DFT results

Task: estimate the rev-vdW-DF2 result for a sheet of Ge2SSe (P21/m) (2 layers).
Answer: mean distance to the nearest neighbour 2.478 Å, height between the outermost atoms 8.170 Å and mean spacing of the layers 5.477 Å

Q: What does r²SCAN+rVV10 give for neutral H at an interstitial site (H_{i}) in trigonal ordered MoS0.25Se1.75 (P3m1) (supercell size: 36 atoms, reference: pure elements)?
A: The defect formation energy is 1.2 eV.

Task: estimate the PBE result for the (010) orthorhombic K2PtS2 surface (Immm) (6.9-Å-thick slab).
Answer: theoretical band gap 1.4 eV

Q: What does HSE06 give for a neutral Ga vacancy defect (Vac_{Ga}) (site 2 of 3) in trigonal ordered In0.25Ga0.75S (P3m1) (32-atom simulation cell)?
A: The theoretical widest gap near the Fermi level is 1.242 eV, the theoretical gap between filled and empty levels is 0.000 eV, the net spin moment of the cell is 0.977 μB and the largest spin moment on one atom is 0.097 μB.

Task: estimate the PBEsol result for the (010) surface of SnHfS3 (Pnma) (3.7 Å film).
Answer: ionization potential 6.1 eV

Task: estimate the PBEsol result for neutral Li at an interstitial site (Li_{i}) in monoclinic ordered Ge0.4Si0.6 (Cm) (30-atom simulation cell).
Answer: largest shift of a host atom 0.108 Å

When ZrPdSn (F-43m) is measured, a = 6.321 Å (diffraction) and the density is 8.32 g/cm³ (AgAsMg type, powder, X-ray density).
Task: estimate the PBEsol result for cubic ZrPdSn (F-43m).
Answer: lattice constant a 6.307 Å, density 8.376 g/cm³, mean distance to the nearest neighbour 2.731 Å and shortest distance between two atoms 2.731 Å

Q: What does PBE give for the (001) surface of AuCuIn (Cmcm) (11.3 Å film)?
A: The density of states within about 0.2 eV of the Fermi level is 0.366 states/eV per atom.

Task: estimate the PBEsol result for trigonal WVS2Se2 (P3m1).
Answer: density of states within about 0.4 eV of the Fermi level 0.319 states/eV per atom, spin polarisation near the Fermi level -14.98 % and largest spin moment on one atom 0.680 μB

Q: What does LDA give for a neutral Se vacancy defect (Vac_{Se}) (site 1 of 3) in trigonal TaWSSe3 (P3m1) (24-atom simulation cell) (remark: doubtful)?
A: The density of states within about 0.4 eV of the Fermi level is 0.330 states/eV per atom.

When bulk Ga (Cmce) is measured, the band gap is 0 eV (a metal, no gap).
Task: estimate the PBEsol result for the (0001) surface of Ga (R-3m) (6.1 Å film).
Answer: theoretical band gap 0.0 eV

Task: estimate the r2SCAN result for the (100) monoclinic Sr4CuCoN4 surface (C2/m) (12.4-Å-thick slab).
Answer: theoretical band gap 0.2 eV

Task: estimate the PBE+D3(BJ) result for a substitutional Br impurity at the Se site (Br_{Se}) (site 3 of 3) in trigonal TiSSe (P3m1) (on 1 of 12 sublattice sites).
Answer: substitution energy -0.5 eV

When Bi2O3 (phase not stated) is measured, the band gap is 2.8 eV (n-type).
Task: estimate the r2SCAN result for the (0001) rhombohedral Bi2O3 surface (R-3c) (9.2-Å-thick slab).
Answer: theoretical band gap 2.4 eV

Q: What does HSE06@PBE give for monoclinic SnGeSb4Te8 (Cm) (remark: doubtful: the step to a band edge, which was taken from another method's bands, may not hold here)?
A: The theoretical smallest direct gap is 0.266 eV.

Q: What does r²SCAN+rVV10 give for a two-dimensional (2D) nanosheet of tetragonal SnSiTe (P4/nmm) (2 monolayers)?
A: The work function is 5.1 eV.

Task: estimate the HSE06 result for monoclinic ordered Ge2.5Si0.5N4 (Pm).
Answer: theoretical widest gap near the Fermi level 4.124 eV and theoretical gap between filled and empty levels 4.124 eV

Q: What does r²SCAN+rVV10 give for monoclinic TaWS2Te2 (Cm)?
A: The density of states within about 0.2 eV of the Fermi level is 0.567 states/eV per atom.

Task: estimate the PBEsol result for a two-dimensional (2D) nanosheet of trigonal HfTe2 (P-3m1) (2 monolayers).
Answer: work function 4.9 eV

Q: What does rev-vdW-DF2 give for a two-dimensional (2D) nanosheet of monoclinic HfTaSe4 (P2/m) (thickness 1 layer)?
A: The energy of formation is -1.0 eV per atom.

Task: estimate the HSE06@PBE result for the (010) surface of InAl3N4 (Cm) (6.4 Å film).
Answer: ionization potential 6.4 eV

Task: estimate the PBE+D3(BJ) result for a sheet of 3R-TaS2 (R3m) (4 layers).
Answer: density of states within about 0.2 eV of the Fermi level 0.730 states/eV per atom

Q: What does r2SCAN give for the (0001) trigonal Te surface (P3_121) (6.0-Å-thick slab)?
A: The mean distance to the nearest neighbour is 3.104 Å, the distance between the film's outermost nuclei is 3.260 Å and the shortest distance between two atoms is 3.104 Å.

Q: What does PBE give for a neutral Ga-on-Al antisite (Ga_{Al}) (next to 12 Al) in orthorhombic ordered Ga0.125Al0.875 (Cmmm) (32-atom simulation cell)?
A: The density of states within about 0.4 eV of the Fermi level is 0.383 states/eV per atom.